Calculated properties

formula  space group  case  measured  functional  volume [Å³ per atom]
Fe4Cu13Si4  F-43m, #216  -  -  DFT (PBE)  13
BiSbTe3  R3m, #160  -  -  SevenNet-0+D3(BJ) (machine-learned potential)  32
SrClI  F-43m, #216  -  -  DFT (PBE)  37
ZrTiSi2  Pmm2  at 15 GPa  -  DFT (PBE)  15
W3TiSi5  Cm, #8  -  -  MACE-MPA-0 (machine-learned potential)  14
ordered Ge0.375Si0.625  Amm2, #38  +3% isotropic strain within the (001) plane  -  DFT (PBEsol)  22
Ni  P63/mmc, #194  -  Ni (Fm-3m): volume 10.94 Å³/atom (293 K, diffraction)  MACE-MPA-0 (machine-learned potential)  11
ordered Ga0.5Al0.5P  R3m, #160  -  -  PBE+rVV10L  21
LuLaRu6Si4  P6/mmm, #191  at 3 GPa  -  DFT (PBE)  16
TiS2  I-42d  at 1.5 GPa  TiS2 (C2/m) at ambient pressure: volume 39.12 Å³/atom (diffraction)  DFT (PBEsol)  22
Se  P3121  -1.6% biaxial strain in the (0001) plane  unstrained Se (P3121): volume 27.26 Å³/atom (diffraction)  PBE+D3(BJ)  24
Cu2NiSe3  P-6m2  -  -  SevenNet-0 (machine-learned potential)  20
KMnI3  P63/mmc, #194  -  -  PW91+U  41
Rb2CrTlF6  Fm-3m, #225  -  -  MACE-MPA-0 (machine-learned potential)  20
NaMoO3  R-3c, #167  +0.5% isotropic strain within the (0001) plane  -  DFT (PBEsol)  11
SnSi2CGe2  Imm2, #44  +3.6% isotropic strain within the (100) plane  -  MACE-MPA-0 (machine-learned potential)  20
alpha-Si3N4  P31c  -  volume 10.49 Å³/atom (diffraction)  MACE-MPA-0 (machine-learned potential)  11
BiScO3  Pm-3m, #221  at 5 GPa  BiScO3 (C2) at ambient pressure: volume 13.73 Å³/atom (diffraction)  r2SCAN meta-GGA  13
SnO2  P3221  -  SnO2 (P42/mnm): volume 11.91 Å³/atom (diffraction)  PET-MAD-S 1.6 (machine-learned potential)  17
ordered Sc0.25Ga0.25Al0.5N  Pm, #6  +4.5% isotropic strain within the (010) plane  -  DFT (PBEsol)  12
NiCrO4  Cmcm, #63  uniaxially strained by -0.5% along [100]  unstrained NiCrO4 (Cmcm): volume 11.51 Å³/atom (diffraction)  r2SCAN meta-GGA  11
In2PAs  P-4m2  -  -  CHGNet 0.3.0 (machine-learned potential)  28
ZnTe  -  +2% isotropic strain within the (111) plane  unstrained ZnTe (F-43m): volume 28.22 Å³/atom (diffraction)  DFT (PBE)  30
CdPbSSe  R3m, #160  -  -  PW91  32